Calculated properties

Formula, Symmetry, Case, Theory, Remark, Result, expt.
C14H10Br4FeS9, P-1, at 2 GPa, PET-OMat-S+D3(BJ) (machine-learned potential), -, wavenumber of the lowest-lying optical phonon at the Brillouin zone centre (negative if imaginary) 20.93 cm-1, -
W2CoAl3, R-3m, "(0001) biaxial strain, ε = -3%", r2SCAN meta-GGA, -, a-axis lattice constant 4.832 Å; c lattice constant 11.51 Å; density 10.86 g/cm^3; mean NN distance 2.502 Å; shortest W–neighbor distance in the first coordination shell 2.763 Å; d_max from W to its first coordination shell 2.990 Å, -
Ni2In-type CaH2, P63/mmc, started as Cmcm, r2SCAN meta-GGA, -, atomic volume 11.1 Å³ per atom, "CaH2 (Pnma): volume = 12.25 Å³/atom (150 K, diffraction)"
Zr3TiSe2Te6, P2/m, -, rev-vdW-DF2, -, atomic volume 28.0 Å³ per atom, -
AgAlO2, P63/mmc, -, DFT-LDA, -, atomic volume 10.7 Å³ per atom, volume = 11.09 Å³/atom (diffraction)
LaCoAl6, P4/mmm, -, PET-OMat-S (machine-learned potential), -, single-crystal elastic constant C44 57.21 GPa; isotropic Poisson ratio (VRH) 0.236; longitudinal sound speed in the polycrystalline material 6.208 km/s; vt (polycrystal) 3.650 km/s; Debye temperature from elastic constants 453.6 K, -
Sc4LaZn, Pmma, -, DFT (PBEsol), -, density 4.300 g/cm^3; mean NN distance 2.864 Å; a-axis lattice constant 8.838 Å; unit-cell parameter b 4.406 Å; c lattice constant 7.618 Å; avg. 1NN shell distance (Sc site) 3.239 Å, -
KIrS2, P-3m1, -, TM, -, calculated Eg (direct) 1.455 eV, -
Fe6Ga2N, Fm-3m, -, r2SCAN meta-GGA, -, E_f -0.04 eV atom⁻¹, -
PbHfO3, R-3, -, TM, -, calculated Eg (direct) 3.671 eV, "PbHfO3 (perovskite, Pbam): band gap = 3.4 eV (optical measurement)"
PbLaAgSe3, P21/m, -, HSE06 hybrid DFT, -, calculated Eg (direct) 2.007 eV; median energy of optical transitions 4.535 eV, -
C12H6Se6, C2/c, under 2 GPa, r2SCAN+D4, -, atomic volume 13.3 Å³ per atom, "C12H6Se6 (C2/c) at ambient pressure: volume = 16.01 Å³/atom (295 K, diffraction)"
Ga2Al3PAs4, Imm2, -, MACE-MPA-0 (machine-learned potential), -, incompressibility 79 GPa, -
ScZrTaO6, P-31c, on the lattice of ScTiTaO6, SevenNet-0 (machine-learned potential), -, incompressibility 216 GPa, -
Zr4Ni5Pt3Sn4, P-43m, -, r2SCAN+rVV10, -, E_f -0.62 eV atom⁻¹, -
Mg2Al2Se5, P-3m1, +1.5% shear strain between [1-100] and [0001], PBE0, -, calculated Eg (direct) 2.873 eV, -
beta-TaNO, P21/c, at 15 GPa, r2SCAN+SOC, -, atomic volume 10.2 Å³ per atom, TaNO (P21/c) at ambient pressure: volume = 10.76 Å³/atom (diffraction)
Ag8Ni, I4/mmm, -, EAM (force field), -, atomic volume 16.6 Å³ per atom, -
SrMgAl4, P6/mmm, -, r2SCAN meta-GGA, doubtful: two programs disagree under PBEsol, avg. 1NN shell distance (Al site) 2.791 Å, -
CS2, P42/mnm, -, evGW@r2SCAN, -, calculated Eg (direct) 6.255 eV, -
D022 NbNi3, -, "(001) biaxial strain, ε = +1.5%", r2SCAN meta-GGA, -, relative change in the (001) interplanar spacing -1.615 %, -
MnCoHfSi2, I-4m2, -, DFT-LDA, without LO-TO splitting, top zone-centre optical mode 492 cm-1, -
RbTaBr3, P63/mmc, -, DFT (PBEsol), -, E_f -1.07 eV atom⁻¹, -
Ni2AgCuIn2, P-6m2, -, HSE06 hybrid DFT, -, wavenumber of the lowest-lying optical phonon at the Brillouin zone centre (negative if imaginary) -66.79 cm-1, -
AlB2-type VB2, -, "-2.4% biaxial strain parallel to (0001), zero out-of-plane strain", r2SCAN meta-GGA, without LO-TO splitting, top zone-centre optical mode 1034 cm-1, -
La2S2Te, I4/mmm, -, HSE06 hybrid DFT, -, calculated band gap 1.87 eV, -
Ba3OS2, P-3m1, ordered P-3m1 structure with 17% unlike-atom pairs, SevenNet-l3i5 (machine-learned potential), -, ΔE relative to the P-3m1 ordered structure (33% unlike pairs) -0.845 meV per atom, -
SnTiBr6, C2/m, -, DFT-LDA, -, atomic volume 28.4 Å³ per atom, -
C10H8N2S2, P21/c, under 1 GPa, HSE06+D3, -, d_max from S to its first coordination shell 1.736 Å; volumetric strain -7.307 %, -
AgCu2AsSe4, I-42m, -, SevenNet-l3i5 (machine-learned potential), -, single-crystal elastic constant C44 13.80 GPa; isotropic Poisson ratio (VRH) 0.394; longitudinal sound speed in the polycrystalline material 3.517 km/s; vt (polycrystal) 1.474 km/s; Debye temperature from elastic constants 173.1 K, -
NaAlSSe, R3m, -, PBEsol+SOC, -, electron effective mass m* 0.38 m₀, -
Mg2Pt4B, Cmmm, under 12 GPa, DFT-LDA, -, calculated band gap 0.00 eV, -